Calculations on Pd2AgSn4 (#12) with TM yield a density of states within about 0.4 eV of the Fermi level of 0.375 states/eV per atom.
Calculations on Nb substituting for Ta in TaCoNiAl (F-43m) (1 in 8) with r2SCAN yield a density of states within about 0.4 eV of the Fermi level of 0.614 states/eV per atom, a spin polarisation near the Fermi level of -48.02 %, a net spin moment of the cell of 11.76 μB and a largest spin moment on one atom of 1.276 μB.
Calculations on orthorhombic CaNbO3 with HSE06 (remark: doubtful: it includes the strain energy of another functional's geometry) yield a formation energy of -2.8 eV per atom.
Calculations on a (100)-oriented surface of YMnFeGe2 (#119) (5.8 Å slab) with r²SCAN+rVV10 yield a calculated band gap of 0.0 eV.
Calculations on Pt substituting for Ni (next to 12 Ni) in Ni7Sn (Fm-3m) (1 in 28) with LDA (VWN) yield a density of states within about 0.4 eV of the Fermi level of 1.458 states/eV per atom, a spin polarisation near the Fermi level of -22.82 % and a largest spin moment on one atom of 0.440 μB.
With r2SCAN, we obtain for the (11-20) surface of HgZn3STe3 (P3m1) (10.6 Å film) an electron affinity of 3.8 eV.
With PBEsol, we obtain for NpRh3 (#166) a lattice constant a of 5.601 Å, a lattice constant c of 6.849 Å, a density of 14.61 g/cm³, a mean distance to the nearest neighbour of 2.797 Å and a mean distance from Np to its 12 nearest neighbours of 2.799 Å.
With PBEsol, we obtain for Cd substituting for In in InAl5As6 (C2) (1 in 4) (remark: doubtful) a substitution energy of 0.9 eV.
Calculations on a neutral hafnium-on-titanium antisite defect in HfTi2MoN4 (#164) (relative to the pure elements, supercell of 32 atoms) with PBEsol yield a formation energy of 0.5 eV.
With optB88-vdW, we obtain for an atomically thin sheet of CuBi a density of states within about 0.4 eV of the Fermi level of 0.338 states/eV per atom.
Calculations on a (010)-oriented surface of Y3Sc7 (#12) (4.7 Å slab) with r2SCAN yield a density of states within about 0.2 eV of the Fermi level of 2.728 states/eV per atom.
With HSE06, we obtain for a (100)-oriented surface of Nb5Mo4 (#139) (14.4 Å slab) a work function of 3.8 eV.
As measured, AgCNS (C2/c) has a band gap of 3.4 eV (powder, nanostructure, diffuse reflectance). With HSE12, we obtain for orthorhombic AgCNS a calculated widest gap near the Fermi level of 3.826 eV and a calculated gap between filled and empty levels of 3.826 eV.
Calculations on the (100) surface of Fe2IrRh6 (C2/m) (12.4 Å film) with PBEsol+DMFT yield a calculated band gap of 0.0 eV.
With PBEsol, we obtain for F substituting for O in FeVO4 (I-4m2) (1 in 16) (remark: doubtful) a net spin moment of the cell of 0.306 μB and a largest spin moment on one atom of 3.451 μB.
With WC, we obtain for substitutional zinc on the boron site in Li2BF5 (#70) (substitution level 1/4) a net spin moment of the cell of 1 μB and a largest spin moment on one atom of 0.225 μB.
Calculations on substitutional chlorine on the oxygen site (site 2 of 4) in potassium iodate (#146) (substitution level 1/24) with LAK yield a calculated gap between filled and empty levels of 0.000 eV.
Calculations on YbFe4Ge2 (P42/mnm) with PBEsol yield a spin polarisation near the Fermi level of -23.01 % and a largest spin moment on one atom of 1.111 μB.
With LDA, we obtain for Y25Sb5Se18Cl2 (#5) (dopants on nearby sites) (remark: doubtful: it includes the strain energy of another functional's geometry) an interaction energy of the pair (negative for attraction) of -0.141 eV.
Calculations on substitutional titanium on the bismuth site (next to 6 Te) in Bi2Sb4Se3Te6 (#156) (substitution level 1/6) with LDA (remark: doubtful: the moment doesn't fit the electron count, so bands are partly filled on this k-mesh) yield a net spin moment of the cell of 0.784 μB and a largest spin moment on one atom of 0.653 μB.
Calculations on substitutional boron on the silicon site (site 1 of 3) in ordered Sn0.2Si0.3Ge0.5 (#8) (substitution level 1/9) with PBEsol yield a calculated gap between filled and empty levels of 0.000 eV.
Calculations on Sc4BiSb2 (#122) with HSE06 yield a density of states within about 0.4 eV of the Fermi level of 0.839 states/eV per atom.
With HSE06, we obtain for AlB3PSbAs2 (#8) (remark: doubtful: it includes the strain energy of another functional's geometry) an energy of mixing from AlB3PAs3 and AlB3PSb3 in the Pm structure of -8.613 meV/atom.
Calculations on a (110)-oriented surface of Ta2AuAl (#123) (4.0 Å slab) with HSE06 (remark: doubtful: it includes the strain energy of another functional's geometry) yield a surface energy of 2.0 J/m².